Simulation summary

compound, space group, system, theory, formation energy [eV per atom], experiment
Lu3GaO6, Cmc21, -, HSE06, -3.24, -
tetragonal Pd2EuSi2, I4/mmm, -, r²SCAN, -0.85, -
hexagonal BeLiN, P63/mmc, -, r2SCAN+rVV10, -0.99, -
rhombohedral Bi2Li11I5, R3m, -, r2SCAN+rVV10, -1.01, -
Ag2Ba2Se3, R-3m, -, PBE, -1.23, -
rhombohedral LiBO2, R-3m, -, r2SCANh, -2.32, LiBO2 (P21/c): formation enthalpy = -1019.2 kJ/mol (298.15 K)
orthorhombic ReCrB, Ima2, -, r²SCAN, -0.27, -
tetragonal Sn2Y2Ca2O, I4/mmm, -, r2SCAN+rVV10, -1.54, -
KV2H7, Amm2, -, r²SCAN, -0.25, -
tetragonal SnMnLaO, P4/nmm, -, r²SCAN, -1.73, -
CoAs2, Fdd2, -, r²SCAN, -0.27, "CoAs2 (marcasite, Pnnm): formation enthalpy = -22 kcal/mol (298 K)"
trigonal Sc5CaO3, P-3m1, -, r²SCAN, -2.00, -
triclinic PdMgF6, P-1, -, r2SCAN+rVV10, -2.34, -
tetragonal Cu2LiSbS4, I-4, -, HSE06, -0.53, -
rutile-type FeF2, -, -, r²SCAN, -2.37, formation enthalpy = -744 kJ/mol
2H-WS2, -, -, r2SCAN+D4, -0.92, "formation enthalpy = -259.4 kJ/mol (hexagonal, 298 K)"
LiCuGe, Cmcm, -, r²SCAN, -0.22, -
monoclinic NbPbS3, Pc, -, r²SCAN, -0.97, -
trigonal WVSe2Cl2, P3m1, -, r2SCAN+rVV10, -1.17, -
rhombohedral Bi4As4Te3, R-3m, -, r2SCAN+rVV10, -0.06, -
hexagonal TaBaSe3, P63/mmc, -, r²SCAN, -1.52, -
monoclinic Fe3KCs2F12, C2/m, -, r²SCAN, -2.83, -
tetragonal Mg2LaH7, P41212, -, r²SCAN, -0.43, -
BeO, P63/mmc, no spin, PBE, -2.63, "BeO (wurtzite, P63mc): formation enthalpy = -609.6 kJ/mol, or -3.159 eV/atom (298 K)"
tetragonal NH4FeF3, P-4m2, -, r2SCAN+rVV10, -1.46, -
monoclinic V4Ca5O9, C2/m, -, PBEsol, -2.36, -
hexagonal CdCsBr3, -, -, r2SCAN+rVV10, -1.50, "formation enthalpy = -743 kJ/mol (powder, 298.1 K, solution calorimetry)"
cubic InEu2Li, Fm-3m, -, r²SCAN, -0.34, -
orthorhombic InMnMgS4, Imma, -, r²SCAN, -1.04, -
monoclinic NiKF4, P21/c, -, r2SCAN+rVV10, -2.44, -
CrOsBr8, P2, -, r2SCAN+rVV10, -0.51, -
tetragonal ZnCu2MgAs2, P4mm, -, HSE06, -0.28, -